Simulation summary

Calculations on Cs$_{2}$PbF$_{2}$I$_{4}$ (space group I4/mmm, no. 139) with mBJ (remark: doubtful) yield a m$_{h}$* (harmonic average over directions) of 1.098 m₀. With PET-OMat-S (machine-learned potential), we obtain for La$_{3}$Ni$_{2}$N$_{6}$ (space group I4/mmm, no. 139) a C$_{44}$ of 48.62 GPa, a Voigt-Reuss-Hill Poisson ratio ν$_{VRH}$ of 0.341, an aggregate compressional wave velocity V$_{P}$ of 5.689 km/s, a shear sound speed (polycrystalline) of 2.795 km/s and a Debye temperature (elastic) of 393.7 K. Calculations on PdO$_{2}$F$_{2}$ (space group P$\bar{1}$, no. 2) with HSE06+D3(BJ) yield a calculated min. direct gap of 2.182 eV. With DFT (r2SCAN), we obtain for Be$_{3}$CdZn$_{3}$S$_{7}$ (space group R3m, no. 160) a calculated band gap of 2.37 eV. With PET-OMat-S (machine-learned potential), we obtain for BaPt$_{3}$B (space group P4mm, no. 99) a C$_{44}$ of 43.10 GPa, a Voigt-Reuss-Hill Poisson ratio ν$_{VRH}$ of 0.354, an aggregate compressional wave velocity V$_{P}$ of 3.746 km/s, a shear sound speed (polycrystalline) of 1.782 km/s and a Debye temperature (elastic) of 227.8 K. With PET-MAD-S 1.6 (machine-learned potential), we obtain for K$_{2}$TaBr$_{6}$ (space group Fm$\bar{3}$m, no. 225) (-0.75% biaxial strain in the (001) plane) a volume of 31.5 A^3/atom. With DFT (r2SCAN), we obtain for Au$_{2}$In$_{2}$Sn (space group P$\bar{3}$m1, no. 164) a volume of 23.9 A^3/atom. Calculations on HfPdPb (space group F-43m) with DFT (r2SCAN) yield a m$_{h}$* (harmonic average over directions) of 0.384 m₀, a polycrystalline shear modulus in the Voigt-Reuss-Hill approximation of 53.53 GPa, a Young's modulus (Voigt–Reuss–Hill average) of 140.4 GPa, a C$_{11}$ of 181.5 GPa and a C$_{12}$ of 95.11 GPa. Calculations on AuIn2AsS2 (space group I-4m2) with DFT (r2SCAN) yield a formation energy of -0.37 eV per atom. Calculations on Ca$_{2}$MgSbBi (space group Cmc2$_{1}$, no. 36) with DFT (PBEsol) yield a volume of 29.5 A^3/atom. Calculations on InSnTe (space group R$\bar{3}$m, no. 166) with r²SCAN+D3(BJ) yield a formation energy of -0.29 eV per atom. With SevenNet-0 (machine-learned potential), we obtain for Zr$_{3}$Pd$_{2}$NiAl$_{3}$ (space group P$\bar{6}$2m, no. 189) (-1% uniaxial strain along [11-20]) a volume of 17.4 A^3/atom. With MS1, we obtain for Be$_{2}$Zn$_{5}$S$_{7}$ (space group R3m, no. 160) (remark: doubtful: it includes the strain energy of another functional's geometry) a formation energy of -0.86 eV per atom. With hybrid DFT (HSE06), we obtain for ErCoC (space group P42/mmc) (-1.6% uniaxial strain along [100]) a N(E) within ~0.2 eV of E$_{F}$ of 0.213 states/eV per atom, a spin polarization around the Fermi energy of 22.05 % and a largest atomic spin magnetic moment of 2.970 μB. With rev-vdW-DF2, we obtain for CrAs2Se6 (space group R3) (+2.4% biaxial strain in the (0001) plane) a volume of 26.8 A^3/atom. With HISS, we obtain for CH7P7O4 (space group Pc) (+1% biaxial strain in the (100) plane) a calculated band gap of 2.12 eV. Calculations on Y$_{2}$HfO$_{5}$ (space group Cmcm, no. 63) (+1.2% biaxial strain in the (001) plane) with DFT (PBEsol) yield a volume of 15.5 A^3/atom. Calculations on In$_{3}$Ga$_{3}$NP$_{4}$As (space group P1, no. 1) (+1.5% biaxial strain in the (010) plane) with DFT (r2SCAN) yield an energy difference ΔE with respect to the unstrained lattice of 4.665 meV per atom and an avg. in-plane stress (+ = tension) of 2.297 GPa. Calculations on Ti$_{3}$Ag$_{2}$Al (space group P4/mmm, no. 123) with EAM (force field) yield a polycrystalline shear modulus in the Voigt-Reuss-Hill approximation of 26.44 GPa, a Young's modulus (Voigt–Reuss–Hill average) of 72.31 GPa, a C$_{11}$ of 163.6 GPa, a C$_{12}$ of 53.62 GPa, a C$_{13}$ of 75.72 GPa and a C$_{33}$ of 98.51 GPa. Calculations on Cu$_{2}$Ag (space group P6$_{3}$/mmc, no. 194) with DFT (r2SCAN) yield a N(E) within ~0.2 eV of E$_{F}$ of 0.266 states/eV per atom. Calculations on AgAuCl$_{4}$ (space group C2/m, no. 12) (on the lattice of AgAuBr4) with HSE06+D3(BJ) yield a calculated min. direct gap of 2.305 eV and a median of the energy distribution of optical transitions of 8.080 eV. With r²SCAN+D3(BJ), we obtain for trigonal Se (space group P3121) (remark: doubtful: it relaxed to a cell whose proportions differ from the given one's by over 8%) a volume of 27.0 A^3/atom. In the lab, it shows a volume of 27.26 Å³/atom (diffraction). Calculations on K$_{2}$FeSe$_{2}$O$_{6}$ (space group R$\bar{3}$m, no. 166) with DFT (PBEsol) yield a polycrystalline shear modulus in the Voigt-Reuss-Hill approximation of 23.38 GPa, a Young's modulus (Voigt–Reuss–Hill average) of 61.71 GPa, a C$_{11}$ of 122.6 GPa, a C$_{12}$ of 48.48 GPa, a C$_{13}$ of 26.40 GPa and a C$_{33}$ of 82.39 GPa. Calculations on Sb4Se3 (space group R-3m) (+1.5% biaxial strain in the (0001) plane) with HSE06+D3(BJ) (remark: doubtful: the gap is so narrow that the bands may be crossed or inverted) yield a calculated min. direct gap of 0.098 eV. With WC, we obtain for LaSeH (space group P$\bar{6}$m2, no. 187) a lowest zone-centre optic mode frequency (negative when imaginary) of 151.1 cm-1, an energy at which optical absorption first reaches 10 per micrometre of 2.857 eV, a reflectance R at λ = 589 nm of 28.91 %, an optical constant n at 589 nm of 3.326, an absorption index k at 589 nm of 0.001 and an optical constant n at 193 nm of 1.826. With OFR2, we obtain for GeTiO3 (space group P4mm) (at 12 GPa) a volume of 11.0 A^3/atom. Calculations on Mg$_{3}$HgN$_{2}$O (space group P4/mmm, no. 123) with DFT (PBEsol) yield a calculated band gap of 0.00 eV. Calculations on NpBr3 (space group P63/m) (+2.4% biaxial strain in the (0001) plane) with r²SCAN-L yield a volume of 30.9 A^3/atom. In the lab, unstrained NpBr3 (P63/m) shows a volume of 29.73 Å³/atom (diffraction). With DFT (PBEsol), we obtain for USb$_{2}$ (space group P4/nmm, no. 129) (+0.5% uniaxial strain along [100]) a magnetic moment of 0.00 Bohr magnetons per atom. With SOGGA11, we obtain for Cs$_{2}$NaTiCl$_{6}$ (space group Fm$\bar{3}$m, no. 225) (at 1.5 GPa) a volume of 33.7 A^3/atom. Calculations on VSb2S6 (space group R3) with SOGGA11 (remark: doubtful: it includes the strain energy of another functional's geometry) yield a formation energy of -0.16 eV per atom. Calculations on MgScAg$_{2}$ (space group P4/mmm, no. 123) (on the lattice of MgYAg2) with DFT (PBEsol) yield an incompressibility of 46 GPa.